Calculated properties

KAuO$_{2}$ (Cmcm), (001) in-plane biaxial strain of +0.75% by DFT (PBEsol) (remark: without LO-TO splitting) -> highest phonon wavenumber at q = 0 (without LO–TO splitting) 602 cm⁻¹
Sc$_{6}$O (P-31m), uniaxial [0001] strain of -1.5% by r2SCAN meta-GGA (remark: without LO-TO splitting) -> highest phonon wavenumber at q = 0 (without LO–TO splitting) 364 cm⁻¹
ScSnTe (P4/nmm), +1% (001) biaxial strain, out-of-plane dimension fixed by SevenNet-0 (machine-learned potential) (remark: without LO-TO splitting) -> highest phonon wavenumber at q = 0 (without LO–TO splitting) 189 cm⁻¹
Ra2LaMoO6 (Fm-3m), -0.5% biaxial strain in the (001) plane by DFT (PBEsol) (remark: without LO-TO splitting) -> highest phonon wavenumber at q = 0 (without LO–TO splitting) 760 cm⁻¹
Rb2K2SeS (Pmn21), +1% biaxial strain in the (010) plane by r2SCAN meta-GGA (remark: without LO-TO splitting) -> highest phonon wavenumber at q = 0 (without LO–TO splitting) 184 cm⁻¹
HfS (I4$_{1}$md) by MACE-MPA-0+D3(BJ) (machine-learned potential) (remark: without LO-TO splitting) -> highest phonon wavenumber at q = 0 (without LO–TO splitting) 286 cm⁻¹
CIN (R3m), at 2 GPa by vdW-DF2 (remark: without LO-TO splitting) -> highest phonon wavenumber at q = 0 (without LO–TO splitting) 2173 cm⁻¹ [observed: CIN (R3m) at ambient pressure: highest zone-centre phonon = 2172 cm⁻¹ (78 K, Raman)]
B2 RuAl (Pm-3m), +1.5% shear, axes [001] and [110] by optB88-vdW (remark: without LO-TO splitting) -> highest phonon wavenumber at q = 0 (without LO–TO splitting) 305 cm⁻¹